MoP<sub>2</sub> (C2/m, No. 12) was studied in DFT (PBE), where its enthalpy of formation equals -0.52 eV per atom.
In experiments on SiO2 (amorphous, glass), the formation enthalpy is -903.49 kJ/mol, or -3.1213 eV/atom. SiO2 (I222) was studied in DFT (PBE), where its enthalpy of formation equals -2.69 eV per atom.
In experiments on LiGa (Fd-3m), the formation enthalpy is -69 kJ/mol (by direct reaction calorimetry). LiGa (P6<sub>3</sub>/mmc, No. 194) was studied in DFT (r2SCAN), where its enthalpy of formation equals -0.25 eV per atom.
Lu<sub>2</sub>Cr<sub>2</sub>O<sub>7</sub> (I4<sub>1</sub>/a, No. 88) was studied in r2SCAN+U, where its enthalpy of formation equals -2.92 eV per atom.
PdAs<sub>2</sub>O<sub>6</sub> (P-31m, No. 162) was studied in DFT (r2SCAN), where its enthalpy of formation equals -1.09 eV per atom.
Within DFT (r2SCAN), PbCdF6 (R-3) is found to have an enthalpy of formation of -2.24 eV per atom.
Within DFT (r2SCAN), LuScZrO5 (Cc) is found to have an enthalpy of formation of -3.75 eV per atom.
K<sub>4</sub>PtSe<sub>5</sub> (Pmm2, No. 25) was studied in r2SCAN+rVV10, where its enthalpy of formation equals -0.98 eV per atom.
Within r2SCAN+rVV10, CrPSe3 (R-3) is found to have an enthalpy of formation of -0.40 eV per atom.
Within DFT (PBE), FeCrF<sub>6</sub> (R-3, No. 148) is found to have an enthalpy of formation of -2.43 eV per atom.
Yb2VO4 (I41/acd) was studied in r2SCAN+U, where its enthalpy of formation equals -3.15 eV per atom.
Ca4ZrO6 (C2/m) was studied in r2SCAN+rVV10, where its enthalpy of formation equals -3.38 eV per atom.
Ru<sub>2</sub>Sb (Fm-3m, No. 225) (no spin) was studied in r2SCAN+rVV10, where its enthalpy of formation equals 0.44 eV per atom.
KGeOsO<sub>5</sub> (C2/c, No. 15) was studied in DFT (r2SCAN), where its enthalpy of formation equals -1.57 eV per atom.
Within DFT (PBE), K<sub>2</sub>NiAs<sub>2</sub> (Cmcm, No. 63) is found to have an enthalpy of formation of -0.43 eV per atom.
Within DFT (r2SCAN), L10 NbIr is found to have an enthalpy of formation of -0.59 eV per atom.
Co<sub>2</sub>PdCl<sub>6</sub> (P-3m1, No. 164) was studied in r2SCAN+U, where its enthalpy of formation equals -0.91 eV per atom.
ZrMn<sub>6</sub>Fe<sub>2</sub>Sn<sub>4</sub> (P6/mmm, No. 191) was studied in DFT (r2SCAN), where its enthalpy of formation equals 0.03 eV per atom.
In the lab, MnBr2 (P-3m1) shows a formation enthalpy of -91 kcal/mol (298 K). MnBr<sub>2</sub> (I-42d, No. 122) was studied in r2SCAN+rVV10, where its enthalpy of formation equals -1.15 eV per atom.
K<sub>2</sub>WS<sub>4</sub> (Pnma, No. 62) was studied in HSEsol, where its enthalpy of formation equals -1.01 eV per atom.
ThGeS<sub>3</sub> (Pnma, No. 62) was studied in r2SCAN+rVV10, where its enthalpy of formation equals -1.34 eV per atom.
Sr3Fe2SiO8 (Pmc21) was studied in r2SCAN+U, where its enthalpy of formation equals -2.73 eV per atom.
In the lab, Sb2Se3 (Pnma) shows a formation enthalpy of -127.9 kJ/mol (powder, 298.15 K, direct-synthesis block calorimetry). antimonselite (Sb<sub>2</sub>Se<sub>3</sub>) was studied in DFT (PBE), where its enthalpy of formation equals -0.26 eV per atom.
Within DFT (r2SCAN), LaPtH<sub>5</sub> (Amm2, No. 38) is found to have an enthalpy of formation of -0.49 eV per atom.
Within DFT (r2SCAN), SrNi2AlO6 (C2/m) is found to have an enthalpy of formation of -2.06 eV per atom.
Within r2SCAN+rVV10, RbNaCdSe<sub>2</sub> (Pnma, No. 62) is found to have an enthalpy of formation of -1.13 eV per atom.
Within DFT (r2SCAN), Ba<sub>2</sub>BiOsO<sub>6</sub> (R-3, No. 148) is found to have an enthalpy of formation of -2.05 eV per atom.
KAuTe<sub>2</sub> (P4/mbm, No. 127) (no spin) was studied in r2SCAN+rVV10, where its enthalpy of formation equals -0.58 eV per atom.
Mg<sub>2</sub>Al<sub>2</sub>Te<sub>2</sub>Se<sub>3</sub> (P-3m1, No. 164) was studied in HSE06+D3, where its enthalpy of formation equals -1.02 eV per atom.
LaTeI (P21/c) was studied in r2SCAN+rVV10, where its enthalpy of formation equals -1.80 eV per atom.
NdFeN<sub>2</sub> (P3<sub>1</sub>21, No. 152) was studied in DFT (r2SCAN), where its enthalpy of formation equals -0.96 eV per atom.
Within DFT (PBE), ScB<sub>3</sub>C<sub>3</sub> (R3c, No. 161) (no spin) is found to have an enthalpy of formation of 0.04 eV per atom.